DFT results

GGA-PBE run on ordered ZnS0.25Se0.25Te0.5 [#156] finished: atomic volume = 26 Å3/atom
r²SCAN run on YS2VO8 [#39] finished: largest on-site spin moment = 0.000 μ_B
r²SCAN run on rutile hafnium oxide [#136] finished: effective mass of electrons = 0.76 m₀
PBE+D3(BJ) run on ordered MoS0.25Se0.75Te [#156] finished: a-axis length = 3.362 angstrom, c-axis lattice parameter = 26.24 angstrom, density = 7.517 g/cc, average nearest-neighbor distance ⟨dNN⟩ = 2.587 angstrom, shortest Se nearest-neighbour distance = 2.535 angstrom, maximum first-shell bond length around selenium = 2.544 angstrom
LDA run on Li2CrO3 [C2/m] (remark: not the ground state) finished: ⟨dNN⟩ (Cr site, 6-fold coordination) = 1.895 angstrom
PET-OMat-S (machine-learned potential) run on elpasolite cesium sodium yttrium chloride finished: atomic volume = 32 Å3/atom; vs experimental value: volume 30.97 Å³/atom (diffraction)
LDA run on TiMoCN [#156] finished: N(E) within ~0.2 eV of EF = 0.877 states/eV per atom, mean magnitude of the group velocity on the Fermi surface = 2.576 10⁵ m/s
GGA-PBEsol run on Hg2Mn3O5 [I4/mmm] finished: net magnetic moment μ = 1.1 μB per atom
GGA-PBE run on VAsBr, nanosheet, in-plane strain: +3%, biaxial (remark: doubtful: the smearing may have much effect on the result) finished: net magnetic moment μ = 0.2 μB per atom
GGA-PBE run on NiSi (nickel monosilicide) [#216], 12 GPa finished: atomic volume = 16 Å3/atom; vs experimental value: NiSi (Pnma) at ambient pressure: volume 12.15 Å³/atom (diffraction)
PBE+D3(BJ) run on P5I2 [#166] finished: a-axis length = 3.491 angstrom, c-axis lattice parameter = 41.75 angstrom, density = 4.621 g/cc, average nearest-neighbor distance ⟨dNN⟩ = 2.539 angstrom
r²SCAN run on ErTlSeTe [R3m] (remark: doubtful: it includes the strain energy of another functional's geometry) finished: heat of formation = -1.5 eV atom⁻¹
GFN1-xTB (tight binding) run on B4N3As [#38] (remark: doubtful: it relaxed to a cell whose proportions differ from the given one's by over 8%) finished: atomic volume = 10 Å3/atom
PW91 run on La3AlB [#221] finished: N(E) within ~0.2 eV of EF = 1.037 states/eV per atom
GGA-PBEsol run on Ni [Fm-3m], no spin finished: ħω_p (directional average) = 6.509 eV, mean ρ0 × λ over crystal directions = 2.928 10⁻¹⁶ Ω m², energy with respect to the ferromagnetically initialized state = 53.80 meV per Ni atom; vs experimental value: Ni (Fm-3m): plasma energy 4.88 eV (Drude fit by eye to infrared optical constants), product of resistivity and mean free path 18.3 10⁻¹⁶ Ω m² (film, 295 K, by Fuchs' model, Fuchs-Sondheimer fit of resistivity against thickness)
SevenNet-l3i5 (machine-learned potential) run on SrCdBiF [#129] (remark: doubtful: it relaxed to a cell whose proportions differ from the given one's by over 8%) finished: heat of formation = -1.7 eV atom⁻¹